We ran r2SCAN meta-GGA on β-AuSe(010) surface (slab thickness = 7.5 Å) and found that its conduction band minimum below the vacuum level is 5.04 eV.

When HfZrAl (space group Ima2) is calculated with DFT-LDA, the unit cell dimension a is 5.175 Å, the b lattice parameter is 6.702 Å and the cell length c is 6.708 Å.

We ran HSE06 hybrid DFT on V_As^× (site 3 of 4) in Ga4AlPAs4 (space group P1) (30 atoms per supercell) (remark: doubtful: the step to a band edge, which was taken from another method's bands, may not hold here) and found that its theoretical gap between the highest occupied and lowest unoccupied levels is 0.000 eV.

When Se_Cl (next to 1 Ca and 2 Mg) in CaMgCl4 (space group C2/m) (1 in every 24 substituted) is calculated with optB88-vdW, the total spin magnetic moment of the cell is 1 μB and the max. atomic spin moment m_s is 0.470 μB.

When the (110) surface of HfWTe8 (space group P422) (14.0 Å film) is calculated with GGA-PBE, the surface energy σ is 0.14 J/m2.

When Ru3Ga (space group P63/mmc) is calculated with optB88-vdW (remark: doubtful: it includes the strain energy of another functional's geometry), the formation energy per atom is 0.12 eV atom⁻¹.

When the (001) surface of B20 NiSi (space group P213) (4.5 Å film) is calculated with GGA-PBE, the work function φ is 4.67 eV. As measured, NiSi (Pnma) has a work function of 4.84 eV (approximate value).

We ran HSE06@PBE on MgCdTe2(11-20) surface (space group R3m) (slab thickness = 9.3 Å) and found that its theoretical lowest direct bandgap is 2.522 eV.

When TiMoN(110) surface (space group I41md) (slab thickness = 7.4 Å) is calculated with optB88-vdW, the electronic DOS in a window of about ±0.2 eV centered on the Fermi energy is 0.930 states/eV per atom.

When rutile GeO2(001) surface (slab thickness = 4.4 Å) is calculated with HSE06@PBE, the theoretical band-gap energy is 1.97 eV. When bulk GeO2 (rutile, P42/mnm) is measured, the band gap is 4.68 eV.

When LiCrS2 (space group C2/m) is calculated with revPBE, the max. atomic spin moment m_s is 2.833 μB. When LiCrS2 (P-3m1) is measured, the ordered moment is 2.26 μB (powder, for Cr, neutron diffraction).

We ran PBE+D3(BJ) on Se_Pt^× in ZrPtSe3Te (space group P3m1) (24 atoms per supercell, pure elements as reference) and found that its E_f is 1.55 eV.